monoclinic tantalum tin oxide Ta<sub>2</sub>SnO<sub>6</sub> in C2/m, #12, -2.4% biaxial strain in the (001) plane, other dimensions held | r2SCAN | mean NN distance: 1.934 Å | min. Sn–1NN distance: 2.437 Å | longest Sn–neighbour distance in the first coordination sphere: 2.450 Å
C6H4S4 in P-1, at 3 GPa | HSE06+D3 | unit-cell parameter a: 7.368 Å | b lattice parameter: 8.106 Å | c: 12.16 Å | crystallographic density D<sub>x</sub>: 1.957 g/cm3 | mean NN distance: 1.301 Å | min. S–1NN distance: 1.719 Å; vs observed: C6H4S4 (P-1): a = 8.31, b = 12.78, c = 7.958 Å (100 K, X-ray diffraction, on the paper's own axes)
monoclinic Ge<sub>2</sub>TeSe<sub>6</sub> in C2/m, #12, +1.6% biaxial strain in the (010) plane | r2SCAN+rVV10 | unit-cell parameter a: 16.48 Å | b lattice parameter: 3.680 Å | c: 7.739 Å | crystallographic density D<sub>x</sub>: 5.455 g/cm3 | mean NN distance: 2.601 Å | min. Te–1NN distance: 2.779 Å
trigonal HfSn<sub>3</sub>S<sub>7</sub>Te in P3m1, #156 | TPSS (remark: doubtful: it includes the strain energy of another functional's geometry) | formation enthalpy: -0.65 eV/atom
monoclinic intermetallic Nb<sub>3</sub>Ni<sub>2</sub>AgAl<sub>15</sub> in Cm, #8 | SevenNet-0 (machine-learned potential) | formation enthalpy: -0.21 eV/atom
monoclinic intermetallic Sc<sub>8</sub>FeCu<sub>2</sub> in C2/m, #12 | PBEsol | unit-cell parameter a: 15.50 Å | b lattice parameter: 4.695 Å | c: 6.141 Å | crystallographic density D<sub>x</sub>: 4.263 g/cm3 | mean NN distance: 2.574 Å | conventional unit cell angle β: 109.0 °
half-Heusler YNiBi | HSEsol | calculated E<sub>g</sub>: 0.31 eV
rhombohedral scandium gold telluride ScAuTe<sub>2</sub> in R-3m, #166 | MACE-MPA-0 (machine-learned potential) | formation enthalpy: -0.59 eV/atom
trigonal copper gallium scandium oxide Cu<sub>2</sub>GaScO<sub>4</sub> in P-3m1, #164 | GW (G0W0@PBE) | calculated E<sub>g</sub>: 2.21 eV
rhombohedral calcium lanthanum manganese oxide CaLa<sub>2</sub>MnO<sub>6</sub> in R-3, #148 | HSE06 | highest spin magnetic moment among all atomic sites: 2.747 μB
orthorhombic intermetallic La<sub>2</sub>GaAl<sub>2</sub>Sn in Ama2, #40 | PBEsol | cell volume per atom: 24.8 Å³ per atom
rhombohedral scandium vanadium chromium oxide ScVCr<sub>2</sub>O<sub>6</sub> in R3, #146 | HSE06+BSE (remark: not the ground state) | E<sub>b</sub> (lowest direct exciton): 2.318 eV
triclinic BaSi<sub>7</sub>P<sub>10</sub> in P1, #1, -0.8% biaxial strain in the (001) plane | HSE06 | unit-cell parameter a: 6.144 Å | b lattice parameter: 8.060 Å | c: 8.205 Å | crystallographic density D<sub>x</sub>: 2.939 g/cm3 | mean NN distance: 2.287 Å | min. P–1NN distance: 2.185 Å; vs observed: BaSi7P10 (P1): a = 6.154, b = 8.042, c = 8.14 Å (single crystal, single-crystal X-ray diffraction, on the paper's own axes)
MoS2 in P-6m2, at 2 GPa | rev-vdW-DF2 | effective mass of electrons: 0.59 m0; vs observed: MoS2 (P63/mmc): electron mass 0.85 m_e (approximate, electron-doped surface layer, density of order 1e13 cm-2, ARPES)
hexagonal K<sub>4</sub>Na<sub>2</sub>SbBi in P-6m2, #187, -1.2% uniaxial strain along [1-100] | evGW0@r2SCAN | calculated minimum direct band gap: 0.885 eV
orthorhombic Ba<sub>2</sub>HfSTe<sub>2</sub>Se in Immm, #71, +1.6% biaxial strain in the (010) plane | HSE06 | calculated E<sub>g</sub>: 0.88 eV